DFT results

LAK gives Y3Ga5O12 in Ia-3d a C33 of 284 GPa, a C44 of 97.4 GPa and a C66 of 97.4 GPa. As measured, Y3Ga5O12 (Ia-3d) has a C44 of 95.5 GPa (garnet, single crystal, 300 K). HSEsol predicts that Mn3Sn in #194 has a C33 of 124 GPa, a C44 of 42.3 GPa and a C66 of 42.6 GPa. In experiments on it, the C33 is 165.3 GPa (hexagonal kagome, antiferromagnetic, single crystal, 300 K, resonant ultrasound spectroscopy), the C44 is 52 GPa (hexagonal kagome, antiferromagnetic, single crystal, 300 K, resonant ultrasound spectroscopy) and the C66 is 50.8 GPa (hexagonal kagome, antiferromagnetic, single crystal, 300 K, resonant ultrasound spectroscopy). HSE06+D3 predicts that magnesite (CMgO3) in #167 has a C33 of 162 GPa, a C44 of 60.3 GPa and a C66 of 98.0 GPa. As measured, it has a C33 of 157 GPa (Brillouin scattering), a C44 of 54.8 GPa (ultrasonic) and a C66 of 93 GPa (Brillouin scattering). revTPSS predicts that beta-AgI has a C33 of 37.5 GPa, a C44 of 4.1 GPa and a C66 of 4.5 GPa. In the lab, it shows a C33 of 35.4 GPa (β, single crystal, 298 K, constant electric field), a C44 of 3.73 GPa (β, single crystal, 298 K, constant electric field) and a C66 of 3.99 GPa (wurtzite, 298 K). SCAN predicts that diamond-cubic Ge has a C33 of 125 GPa, a C44 of 66.8 GPa and a C66 of 66.8 GPa. As measured, it has a C44 of 67.1 GPa (single crystal, 298 K). rVV10 predicts that cubic F2Sr in #225 has a C33 of 123 GPa, a C44 of 30.9 GPa and a C66 of 30.9 GPa. When F2Sr (Fm-3m) is measured, the C44 is 29.93 GPa (300 K, ultrasonic pulse-echo). HSE06+D3 predicts that marcasite-type FeSe2 in Pnnm has a C33 of 243 GPa, a C44 of 80.4 GPa and a C66 of 132 GPa. B3LYP predicts that γ'-CMo has a C33 of 491 GPa, a C44 of 68.9 GPa and a C66 of 196 GPa. LDA predicts that FeGdO3 perovskite has a C33 of 324 GPa, a C44 of 83.4 GPa and a C66 of 113 GPa. AM05 predicts that monoclinic Cu6Sn5 has a C33 of 154 GPa, a C44 of 38.9 GPa and a C66 of 45.1 GPa. PBE0 gives chalcopyrite CuGaS2 a C33 of 114 GPa, a C44 of 52.3 GPa and a C66 of 52.1 GPa. r²SCAN predicts that As2CuO4 in #135 has a C33 of 166 GPa, a C44 of 16.8 GPa and a C66 of 24.6 GPa. LAK predicts that CsCl-type CsI in #221 has a C33 of 27.1 GPa, a C44 of 7.4 GPa and a C66 of 7.4 GPa. Experimentally, CsI (Pm-3m) has a C44 of 6.2 GPa (single crystal, 293 K, ultrasonic). GGA-PBEsol gives GdAlO3 perovskite in Pnma a C33 of 372 GPa, a C44 of 135 GPa and a C66 of 150 GPa. vdW-DF-cx predicts that α-Ta has a C33 of 284 GPa, a C44 of 75.0 GPa and a C66 of 75.0 GPa. Experimentally, it has a C44 of 81.8 GPa (single crystal, 298 K, adiabatic). optB86b-vdW gives rutile F2Mg a C33 of 197 GPa, a C44 of 53.3 GPa and a C66 of 94.4 GPa. As measured, it has a C33 of 204.7 GPa (sellaite, single crystal), a C44 of 55.2 GPa (single crystal, 298 K, ultrasonic pulse) and a C66 of 97.8 GPa (single crystal, 298 K, ultrasonic pulse). r²SCAN predicts that rutile-type CoF2 has a C33 of 210 GPa, a C44 of 37.6 GPa and a C66 of 91.8 GPa. LDA gives orthorhombic CsPbBr3 in Pnma (remark: it relaxed far from the starting structure) a C33 of 17.4 GPa, a C44 of 6.1 GPa and a C66 of 7.8 GPa. r²SCAN+U predicts that dwornikite (NiSO4·H2O) has a C33 of 99.2 GPa, a C44 of 35.9 GPa and a C66 of 25.5 GPa. LAK gives H4Mg10O18Si3 in #34 a C33 of 299 GPa, a C44 of 93.7 GPa and a C66 of 93.5 GPa. BLYP gives scheelite-type BaO4W a C33 of 73.1 GPa, a C44 of 24.0 GPa and a C66 of 26.9 GPa. HSEsol gives rock-salt CaSe in Fm-3m a C33 of 121 GPa, a C44 of 29.4 GPa and a C66 of 29.4 GPa. r²SCANh predicts that spinel Fe2MnO4 has a C33 of 237 GPa, a C44 of 87.9 GPa and a C66 of 87.9 GPa. PBE+D3 predicts that hexagonal SZn has a C33 of 147 GPa, a C44 of 27.2 GPa and a C66 of 31.9 GPa. In experiments on it, the C33 is 140.8 GPa, the C44 is 29 GPa (single crystal, ultrasonic) and the C66 is 32.4 GPa.